| Compound | Space group | Functional | V/N [Å^3/atom] | experiment |
|---|---|---|---|---|
| NaAlGe | P4/nmm | MACE-MPA-0 (machine-learned potential) | 21 | volume 21.46 Å³/atom (diffraction) |
| sodalite-type MgO | - | rigid-ion Morse (force field) | 15 | MgO (Fm-3m): volume 9.28 Å³/atom (77 K, diffraction) |
| Hg3S2Se | Cm | PBE+D3 | 27 | - |
| AlGa | P4/mmm | PBEsol | 17 | - |
| BiSbSe3 | R3m | PBEsol+D3 | 27 | - |
| AlAs5Ga5Sb | P2 | PBE | 25 | - |
| Ag2CdLi | Fm-3m | PBE | 18 | - |
| HfO4Sn | I4_1/a | PBEsol | 11 | - |
| CdZnAsPS6 | P1 | PBE+D3(BJ) | 21 | - |
| In2PAs | Cm | PBE | 28 | - |
| O8RuTi2Zr | Immm | SevenNet-0 (machine-learned potential) | 11 | - |
| MgZnAl4O8 | F-43m | rigid-ion Morse (force field) | 9 | - |